{"formula": "PtCoFe2", "sg": "Pmm2", "xc": "MACE-MPA-0 (machine-learned potential)", "remark": "doubtful: it relaxed to a cell whose proportions differ from the given one's by over 8%", "bulk modulus [GPa]": 191}
{"formula": "Au3Ag2Cu2In2", "sg": "P3m1", "xc": "MACE-MPA-0 (machine-learned potential)", "remark": "without LO-TO splitting", "highest Γ-point phonon frequency [cm⁻¹]": 150}
{"formula": "PtPdAsI", "case": "two-dimensional (2D) nanosheet", "xc": "PBE", "remark": "doubtful", "workfunction [eV]": 4.75}
{"formula": "Ni2MnSi", "sg": "P4_2/mmc", "xc": "LDA", "remark": "not the ground state; doubtful: it includes the strain energy of another functional's geometry", "energy per atom referenced to the Fm-3m atomic arrangement [meV per atom]": 99.17}
{"formula": "Ru3TaTi2", "sg": "P4/mmm", "xc": "PET-OMAD-S (machine-learned potential)", "V/N [Å³ per atom]": 14.6}
{"formula": "PbSi3C2Ge2", "sg": "Cmm2", "xc": "PBEsol", "electronic DOS in a window of about ±0.2 eV centered on the Fermi energy [states/eV per atom]": 0.269}
{"formula": "cubic AlN", "sg": "F-43m", "case": "3 GPa", "experimental value": "AlN (F-43m): smallest direct gap = 5.93 eV (film, spectroscopic ellipsometry)", "xc": "PBE", "calculated minimum direct band gap [eV]": 4.107}
{"formula": "ordered Mg0.75Zn0.25O", "sg": "Pm-3m", "xc": "PBEsol", "crystallographic density Dx [g/cm³]": 4.442, "mean distance to the closest neighbouring atom [angstrom]": 2.114, "unit-cell edge length a [angstrom]": 4.229, "smallest separation between any zinc atom and another atom [angstrom]": 2.114}